Simulation summary

Task: estimate the r²SCAN+D4 result for Sr2CuO2Br2 (I4/mmm) (remark: in its own antiferromagnetic order).
Answer: magnetization M 0.00 μB/atom

Q: What does vdW-DF2 give for hexagonal MnPtGa (P63/mmc) (remark: in its own antiferromagnetic order)?
A: The magnetization M is 0.00 μB/atom.
Measurements on it find a saturation moment per atom of 0.8767 μB (Ni2In type, powder, 4 K, VSM magnetometry).

Q: What does revPBE+D3 give for LuCo3B2 (P6/mmm)?
A: The magnetization M is 0.00 μB/atom.

Q: What does PBE+U give for K2FeGe3Se8 (P21)?
A: The magnetization M is 0.00 μB/atom.

Task: estimate the DFT (LDA) result for Bi2MnTe4 (manganese bismuth telluride) (R-3m) (remark: in its own antiferromagnetic order).
Answer: magnetization M 0.00 μB/atom

Q: What does B3LYP give for RbOs2O6 (Fd-3m) (remark: in its own antiferromagnetic order)?
A: The magnetization M is 0.00 μB/atom.

Q: What does r²SCAN0 give for α-lithium iridate (remark: in its own antiferromagnetic order)?
A: The magnetization M is 0.00 μB/atom.

Task: estimate the rVV10 result for cubic nickel disulfide (remark: in its own antiferromagnetic order).
Answer: magnetization M 0.00 μB/atom